Computed values

In the lab, unstrained AgCdVO4 (Pnma) shows a volume of 13.29 Å³/atom (diffraction). With PBE, we obtain for AgCdVO4 (silver cadmium vanadium oxide) (Pnma) (-3.6% uniaxial strain along [001]) a volume of 14 Å³/atom.

With PBE, we obtain for ordered Hf0.25Ti0.25Zr0.5O2 (I-42m) (-0.75% uniaxial strain along [001]) a volume of 11 Å³/atom.

Calculations on ordered PbHf0.5Ti0.5O3 (P4/mmm) with PBE+U yield a volume of 14 Å³/atom.

With SevenNet-0 (machine-learned potential), we obtain for Nb4Co7Cu (P2/m) (+1.5% uniaxial strain along [001]) a volume of 13 Å³/atom.

In experiments on CuI (P63mc), the volume is 28.51 Å³/atom (diffraction). Calculations on wurtzite copper(I) iodide with r2SCAN yield a volume of 27 Å³/atom.

Calculations on ordered Pb3Cd0.5Zn0.5Se4 (P2/m) with MACE-MPA-0 (machine-learned potential) yield a volume of 28 Å³/atom.

Calculations on PbSnS3 (lead tin sulfide) (R3m) (+0.8% biaxial strain in the (0001) plane) with rev-vdW-DF2 yield a volume of 25 Å³/atom.

With PBE+D3(BJ), we obtain for W2MoReTe8 (tungsten molybdenum rhenium telluride) (Pm) (at 4 GPa) a volume of 23 Å³/atom.

With PBEsol, we obtain for AlAsGaN (I212121) a volume of 16 Å³/atom.

Calculations on GeBi2S2Te2 (I-4m2) with PBEsol yield a volume of 27 Å³/atom.

Calculations on zinc-blende AlP (F-43m) with vdW-DF2 yield a volume of 22 Å³/atom.

With PET-OMat-S (machine-learned potential), we obtain for CNNbTi (R3m) a volume of 11 Å³/atom.

With PET-OMat-S (machine-learned potential), we obtain for the Ni-Au-Cu-Al compound NiAuCuAl (F-43m) a volume of 14 Å³/atom.

With TPSS, we obtain for Mg2SSe (P3m1) a volume of 25 Å³/atom.

Measurements on BiTaO4 (Pnna) find a volume of 13.72 Å³/atom (diffraction). With SevenNet-0 (machine-learned potential), we obtain for bismuth tantalate (I41/a) a volume of 14 Å³/atom.

Calculations on La2FeVO6 (lanthanum iron vanadium oxide) (P4/mmm) with PBE yield a volume of 12 Å³/atom.

Calculations on AlC2SiZr4 (Pm) (at 20 GPa) with CHGNet 0.3.0 (machine-learned potential) yield a volume of 15 Å³/atom.

With r2SCAN, we obtain for zinc-blende MgSe (F-43m) a volume of 26 Å³/atom.

With PBEsol, we obtain for BeZn3S4 (beryllium zinc sulfide) (P3m1) a volume of 18 Å³/atom.

Calculations on C2SiZr (P3m1) with PBE yield a volume of 13 Å³/atom.

Calculations on LaCd2Ge2 (lanthanum cadmium germanide) (P-3m1) with PET-OMat-S (machine-learned potential) yield a volume of 25 Å³/atom.

In the lab, SiC (R3m) shows a volume of 10.33 Å³/atom (diffraction). Calculations on silicon carbide (R-3m) with PET-OMat-S (machine-learned potential) yield a volume of 11 Å³/atom.

Experiment gives Si3N4 (P63/m) a volume of 10.39 Å³/atom (150 K, diffraction). Calculations on beta-silicon nitride (P63/m) (started as P63/m) with SevenNet-0 (machine-learned potential) yield a volume of 11 Å³/atom.

Calculations on Ge2Mg3N8Si2Sn (P1) with PET-OMat-S (machine-learned potential) yield a volume of 12 Å³/atom.